Compound & Space group & Case & measured & Functional & Remark & Result \\
\hline
Ba$_2$Hf$_2$P$_3$Cl$_3$ & P-6m2 & (0001) plane strained biaxially by -4.5%, remaining dimensions unchanged & - & PBEsol & doubtful & E(ε) − E(0) 31.63 meV/atom \\
BaCo$_2$Bi$_2$O & P4/mmm & (001) plane strained biaxially by -2.25%, remaining dimensions unchanged & - & PBE & - & average nearest-neighbour interatomic distance 2.489 Å; shortest Co–neighbor distance in the first coordination shell 1.874 Å; maximum first-shell Co–neighbour separation r$_{max}$ 1.874 Å \\
TiVMnNi & P4mm & - & - & PBEsol & - & theoretical energy gap 0.00 eV \\
YAlSi & Cmcm & - & - & vdW-DF-C09 & - & density of states N(E) averaged over approximately E$_F$ ± 0.2 eV 0.279 states/eV per atom \\
rock-salt CdS & Fm-3m & - & CdS (F-43m): volume = 24.81 Å³/atom (diffraction) & PBE & - & mean atomic volume 20.8 A^3/atom \\
CdZnW2O8 & P2 & +1.5% shear strain between [001] and [010] & - & PBE & - & E(ε) − E(0) 0.406 meV/atom; shear stress 0.729 GPa \\
La2GeSiO7 & Cm & - & - & SevenNet-0 (machine-learned potential) & without LO-TO splitting & ω$_{max}$(Γ) 930 cm-1 \\
GaAlN$_2$ & P3m1 & uniaxially strained by -1.5% along [1-100] & - & PBEsol & - & E(ε) − E(0) 2.384 meV/atom; axial stress under uniaxial loading (tensile positive) -4.539 GPa \\
Al$_3$As$_2$Sb & Imm2 & sheared by +1.12% between the [100] and [001] axes & - & LDA & doubtful & hole effective mass m$_h$* harmonically averaged over directions 0.197 m_0 \\
AlInN$_2$ & Cmmm & - & - & PBEsol & - & mean atomic volume 10.5 A^3/atom \\
In$_3$GaP$_4$ & Cm & - & - & r2SCAN & - & mean atomic volume 24.3 A^3/atom \\
HfPbSi$_4$N$_8$ & Pm & - & - & PBEsol & - & average Pb-site bond length (4 nearest neighbors) 2.126 Å \\
HfZrS4 & P-3m1 & +1.2% biaxial strain in the (0001) plane & - & PBE+D3(BJ) & - & mean atomic volume 22.1 A^3/atom \\
AuBiAsBr & R3m & - & - & PBE+D3(BJ) & - & density 7.571 g/cm³; average nearest-neighbour interatomic distance 2.574 Å; cell length a 4.009 Å; c-axis length 26.51 Å; average Bi-site bond length (3 nearest neighbors) 2.771 Å \\
ZrTa$_4$C$_5$ & R-3m & - & - & r2SCAN & - & density of states N(E) averaged over approximately E$_F$ ± 0.2 eV 0.268 states/eV per atom \\
TaW$_3$Si$_8$ & C2/m & - & - & MACE-MPA-0 (machine-learned potential) & - & mean atomic volume 13.7 A^3/atom \\
Ga$_7$AlP$_3$As$_5$ & Cm & - & - & GFN1-xTB (tight binding) & - & compression modulus 61 GPa \\
2H-Au & - & - & volume = 17.77 Å³/atom (diffraction) & optB88-vdW & - & mean atomic volume 18.5 A^3/atom \\
NaSi$_5$ & P-42$_1$m & - & - & r2SCAN & - & density 2.500 g/cm³; average nearest-neighbour interatomic distance 2.415 Å; cell length a 5.365 Å; c-axis length 7.543 Å; average distance from the Si site to its first coordination shell 2.579 Å \\
MnBi$_2$Te$_4$ & - & 2D slab, ε$_{biax}$ = +1.5% in plane & - & PBEsol & - & largest single-site spin moment (m$_{max}$) 4.178 μB; E(ε) − E(0) 2.800 meV/atom; mean normal membrane stress (tension positive) 1.390 N/m \\
Al$_4$HfNbC$_5$ & R3m & - & - & MACE-MPA-0 (machine-learned potential) & - & ΔE$_f$ -0.35 eV per atom \\
C & Fd-3m & -1% (111) biaxial strain & unstrained C (Fd-3m): volume = 5.67 Å³/atom (313 K, diffraction) & PBEsol & - & mean atomic volume 5.5 A^3/atom \\
InBP$_2$ & P-4m2 & - & - & PBE & - & theoretical energy gap 0.15 eV \\
TaNbN$_2$ & Pmm2 & - & - & PET-OMat-S (machine-learned potential) & - & Voigt–Reuss–Hill shear modulus 219.5 GPa; aggregate Young's modulus Y (VRH) 539.5 GPa; Poisson's ratio from the Hill-averaged bulk and shear moduli 0.229; longitudinal wave velocity of the polycrystalline aggregate 7.412 km s⁻¹; polycrystalline transverse sound velocity 4.397 km s⁻¹; Θ$_D$ (elastic) 651.1 K \\